We ran r2SCAN meta-GGA on LiSb2Te4 (space group #166) and found that its rms Fermi velocity is 5.47 10⁵ m/s, its ω_p (E ∥ a) is 3.43 eV, its b-axis plasma frequency is 3.43 eV, its ħω_p,c is 2.84 eV and its mean in-plane plasma energy ħω_p from r²SCAN is 3.43 eV.

When Sr2ZnSi (space group #11) is calculated with r2SCAN meta-GGA, the net magnetization is 0.00 μB/atom.

When Cu2GaTe3 (space group #9) is calculated with Boltzmann equation in the hybrid HSE06, the HSE06-BTE average phonon linewidth normalized by frequency at room temperature is 1.21 %.

We ran r2SCAN with the gap of HSE06, with independent particles on inverse spinel magnesium ferrite (space group #91) and found that its film extinction coefficient at 248 nm is 1.14 and its real part of the film's complex refractive index at 248 nm is 2.15.

We ran r2SCAN meta-GGA on the (101) surface of HfIn (space group #123) and found that its electron work function is 4.23 eV.

We ran HSE06 hybrid DFT on CaDyScSe4 (space group #10) (remark: 4f levels left out) and found that its calculated minimum direct energy gap is 1.87 eV.

We ran HSE06 hybrid DFT on CaTi5O11 (space group #62) and found that its calculated minimum direct energy gap is 4.50 eV.

We ran r2SCAN+U on Ca2MnSbO6 (space group #12) and found that its heat of formation is -2.52 eV per atom.

When ScTiAs (space group #129) is calculated with r2SCAN meta-GGA (remark: the magnetic order is undecided), the maximum local moment m_max is 0.41 μ_B, the saturation magnetization is 0.00 T, the absolute value of the spin polarization at E_F is 0.00 % and the min(E_non-FM) − E_FM is -2 meV per magnetic atom.

When AgAl2AsSe2 (space group #119) is calculated with r2SCAN+rVV10, the heat of formation is -0.65 eV per atom.

When CoNi6Al (space group Fm-3m) is calculated with r2SCAN meta-GGA, the theoretical density is 8.41 g/cm³, the energy relative to competing phases is 19 meV/atom, the cohesive energy is 4.73 eV per atom and the D(E_F) is 0.83 per eV per atom.

When CsZnBr3 (space group #62) is calculated with r2SCAN+rVV10, the net magnetization is 0.00 μB/atom.

We ran r2SCAN meta-GGA on Fe6Ga2B (space group #189) and found that its net magnetization is 1.67 μB/atom.

We ran HSE06 hybrid DFT on Tl2Pt3SnS6 (space group #164) and found that its calculated energy band gap is 1.79 eV.

When (CH8N5)(C4N5) (space group #4) is calculated with GGA-PBEsol, the bulk modulus is 7 GPa.

When Gd3YO6 (space group #148) is calculated with r2SCAN meta-GGA, the maximum local moment m_max is 6.84 μ_B, the saturation magnetization is 0.00 T and the min(E_non-FM) − E_FM is -4 meV per magnetic atom.

We ran HSE06 hybrid DFT on RbGdZnO3 (space group #63) and found that its calculated minimum direct energy gap is 4.40 eV and its calculated band gap including spin-orbit coupling is 4.23 eV.

We ran r2SCAN meta-GGA on Ca3AlGe3 (space group Imm2) and found that its bulk modulus is 52 GPa.

Experimentally, GaAlO3 (alloy, R-3c) has a band gap of 6.45 eV (film, XPS energy-loss onset). When GaAlO3 (space group #33) is calculated with r2SCAN meta-GGA, the calculated minimum direct energy gap is 4.35 eV.

We ran Boltzmann equation in r2SCAN+rVV10, with Ga's mass set to 115 on Mg2Ga2S5 (space group P-3m1) (temperature: 300, mass of: Ga, mass: 115.0) and found that its Tr(κ_ph)/3 at room temperature from the phonon Boltzmann equation at the r2SCAN level, with one atomic species assigned a different mass is 9.09 W/(m K), its largest principal value of the r2SCAN BTE lattice thermal conductivity tensor at room temperature with the mass of one element artificially altered is 12.96 W/(m K), its κ_lat along the lowest-conductivity axis (T = 300 K, BTE, r²SCAN, mass of one atomic species changed) is 1.35 W/(m K), its lattice thermal conductivity anisotropy κ_max/κ_min at room temperature with one element's mass changed (BTE, r2SCAN) is 9.57, its orientationally averaged lattice thermal conductivity κ_l at room temperature with monoisotopic elements and mass substitution on one species (Peierls–Boltzmann equation, r2SCAN) is 9.44 W/(m K) and its average phonon linewidth-to-frequency ratio at room temperature from the r2SCAN Boltzmann transport equation with the mass of one element modified is 1.36 %.

When the (11-20) surface of Ag6BiF12 (space group #148) is calculated with r2SCAN meta-GGA, the specific surface energy is 0.28 J m⁻².

When MnAlGeO5 (space group Pnnm) is calculated with r2SCAN+U, the cell volume per atom is 12.2 Å^3/atom.

When sillenite-type Bi12AlO20 is calculated with r2SCAN+rVV10, the cell volume per atom is 15.3 Å^3/atom.

When SbS2 (space group #4) is calculated with AMSET without the carriers' screening of phonons (r2SCAN's bands fitted to HSE06's, with spin-orbit coupling), the relative contribution of polar optical phonons to hole scattering in the pure crystal at 600 K is 96 %, the AMSET peak σS² along the most favorable axis divided by σS² along the least favorable axis at equal p-type doping and 600 K is 2.4, the maximum p-type power factor along the best axis at 600 K from AMSET is 6.8 μW/(cm K²), the hole conductivity σ_p from AMSET (10¹⁹ holes/cm³, 600 K) is 11 S/cm and the AMSET-calculated mobility at 600 K for a hole concentration of 10¹⁹ cm⁻³ is 7 cm2/V·s.